First-principles data

Hf2GeS4Se2 (space group Cm); HSE06+D3(BJ); theoretical smallest direct gap 1.227 eV
InGa3Te2S2 (space group P3m1, no. 156), [1-100]–[11-20] shear strain: +2.25%; HSE06+D3(BJ); theoretical smallest direct gap 0.586 eV; E(ε) − E(0) 1.295 meV atom⁻¹; shear stress component 0.717 GPa
RbHgScF6 (space group P312, no. 149); DD-r²SCANH+SOC; theoretical smallest direct gap 8.729 eV
CsKHgO2 (space group I4mm, no. 107); B3LYP; theoretical smallest direct gap 3.843 eV
BaMgF4 (barium magnesium tetrafluoride) (space group Cmc21, no. 36); HSE06; theoretical smallest direct gap 9.330 eV; vs measured: optical gap = 9.5 eV (absorption onset from transmission and excitation spectra)
RbNaCdTe2 (space group I-4m2, no. 119); PBEsol; theoretical smallest direct gap 0.978 eV
Mg2Si2P3Bi (space group C2, no. 5); PBEsol+D3; theoretical smallest direct gap 0.754 eV
CaWSe4 (space group I41/a, no. 88); optB88-vdW; theoretical smallest direct gap 0.455 eV